Computed values

Calculations on NiAs-type CrTe (under uniaxial strain of +2% in the [11-20] direction) with r2SCAN yield a mean transverse normal strain of -0.731 %.

With PBE, we obtain for Mn₅Ga₂C₃ in R3m, rhombohedral a ΔH_f of -0.08 eV atom⁻¹.

Calculations on CsRbSnI6 in F-43m (+1.5% uniaxial strain along [111]) with PBE yield a cell volume per atom of 49.0 Å³/atom.

With PET-MAD-S 1.6+D3(BJ) (machine-learned potential), we obtain for In2PAs in P-4m2 (+2.4% biaxial strain in the (001) plane, other dimensions held) a strain energy per atom of 12.35 meV/atom and a mean biaxial stress (tension positive) of 2.950 GPa.

Calculations on AuScPb₂ in Fm-3m, cubic with PET-MAD-S 1.6 (machine-learned potential) (remark: without LO-TO splitting) yield a highest-frequency Γ mode without LO–TO splitting of 105 cm-1.

With LAK, we obtain for L12 PdNi₃ a calculated bandgap energy of 0.00 eV.

Calculations on InAlPAs in Pmm2 with HSE06@PBE yield a calculated bandgap energy of 1.48 eV.

With PW91, we obtain for Fe4N in Pm-3m a magnetic moment of 1.63 μB/atom. In the lab, it shows a saturation moment per atom of 1.8 μB.

With r2SCAN, we obtain for SnSi₅Ge₆ in Cm, monoclinic a calculated minimum direct energy gap of 0.598 eV.

Calculations on tausonite (SrTiO₃) (under uniaxial strain of +1.6% in the [110] direction) with PET-MAD-S 1.6 (machine-learned potential) yield a cell volume per atom of 12.0 Å³/atom. As measured, unstrained SrTiO3 (Pm-3m) has a volume of 11.91 Å³/atom (diffraction).

With LDA, we obtain for VO₂ in Fm-3m, cubic a DOS near E_F (about ±0.2 eV) of 0.635 states/eV per atom, a mean Fermi velocity ⟨v_F⟩ of 1.509 10⁵ m/s, a spin polarisation near the Fermi level of 99.99 %, a VRH shear modulus G of 119.8 GPa, a VRH-averaged elastic modulus E of 317.9 GPa and a c11 of 637.6 GPa.

Calculations on HfZr₂TiN₄ in C2, monoclinic with PBE yield a cell volume per atom of 11.4 Å³/atom.